Calculated properties

formula	space group	system	method	V/N [Å3/atom]	measured
trigonal ordered Cd0.5Hg0.5S	P3m1, #156	ε_biax = -3.6% in the (10-10) plane	r2SCAN meta-GGA	25.0	-
A15 V3Ge	-	ε_biax = -1.5% in the (001) plane	DFT (PBEsol)	12.9	unstrained V3Ge (Pm-3n): volume 13.69 Å³/atom (diffraction)